Compound, Symmetry, System, Method, Remark, Calculated band-gap energy [eV], experiment
ordered GaP0.5As0.5, C2, -, DFT (PBE), -, 0.82, "GaP0.5As0.5 (alloy, F-43m): band gap = 2.0 eV (300 K)"
WMo2VS8, Pmm2, -2.25% biaxial strain in the (100) plane, rVV10, -, 0.00, -
yttria, P21/m, -, PBE0@PBE, -, 5.29, Y2O3 (Ia-3): band gap = 5.6 eV (approximate)
wurtzite aluminum arsenide, P63mc, +3% shear strain between [0001] and [11-20], DFT (PBE), "doubtful: the k-points may have missed a band edge, or a crossing of bands", 1.71, unstrained AlAs (F-43m): band gap = 2.16 eV (approximate)
niobium(V) oxide, Pbam, -0.75% biaxial strain in the (001) plane, HSE06 hybrid DFT, -, 3.87, Nb2O5 (phase not stated): band gap = 3.4 eV (n-type)
S5 Se1 Zn6, P3m1, -1% biaxial strain in the (0001) plane, HSE06@PBE, -, 2.72, -
Cu1 In4 Ni1, I422, on the lattice of AgCuIn4, WC, -, 0.00, -
Hf1 S1 Se1, R3m, -, PBE0, -, 1.74, -